Zn2(AsO4)(OH) in Pnnm by r²SCANh -> enthalpy of formation -1.5 eV per atom [expt.: formation enthalpy = -1402 kJ/mol, or -1.614 eV/atom (powder, 298.15 K, acid-solution calorimetry in 5 N HCl)]
La4SnBi2 in I-42d by r²SCAN+rVV10, for the best-conducting or the mean polarisation (remark: above a zero of ε1 at 0.57 eV that is too damped to count) -> lowest plasmon resonance energy (max-conductivity or avg. polarization) 12.68 eV
Y2AuAl in Amm2 by r2SCAN -> volume per atom 24 Å^3/atom
platinum dioxide (PtO2) in P6_3mc by Boltzmann equation in r²SCAN+rVV10 -> fractional contribution of intermode tunnelling to κ_ph at T = 300 K from the phonon Boltzmann equation in r2SCAN 0.03 %, max-to-min anisotropy ratio of the phonon thermal conductivity at 300 K from r²SCAN BTE calculations 83.29, lattice thermal conductivity along the least conductive direction at 300 K (BTE, r2SCAN) 5.32 W m⁻¹ K⁻¹, average frequency-normalised phonon linewidth at 300 K (Boltzmann transport, r2SCAN) 0.17 %, mean κ_lat at T = 300 K obtained by solving the phonon Boltzmann equation with r2SCAN force constants 297.20 W m⁻¹ K⁻¹, direction-averaged lattice thermal conductivity κ_L for 20 nm grains at 300 K from dispersion-corrected r2SCAN 20.8 W m⁻¹ K⁻¹
Ca2Ru3O8 in C2/m, (100) surface by r2SCAN -> specific surface energy 1.1 J m⁻²
FeSO4 in Pnma by r²SCAN+U -> largest atom-resolved magnetic moment 3.44 μ_B, net magnetization 0.00 T, E(lowest non-FM order) − E(FM) -4 meV per magnetic atom [expt.: FeSO4 (orthorhombic, Cmcm): ordered moment = 4.1 μB (for Fe, 4.2 K)]
SrTi2Bi2O in P4/mmm by r²SCAN+rVV10 -> volume per atom 23 Å^3/atom
Cu2ZnSnTe3Se in Cm by r²SCAN+rVV10 -> enthalpy of formation -0.3 eV per atom
Sr3Al2O6 in I4/mmm by r2SCAN -> volume per atom 13 Å^3/atom
ordered MoTe0.5Se1.5 in P3m1 by G0W0 with spin-orbit coupling -> calculated band gap E_g 1.0 eV [expt.: MoTe0.5Se1.5 (alloy, P63/mmc): optical gap = 1.42 eV (1 layer, photoluminescence peak)]
Hf2NbTe2 in I4/mmm by r²SCAN+D4 -> B_0 53 GPa
CuAlOSe in P4/nmm by r2SCAN -> volume per atom 14 Å^3/atom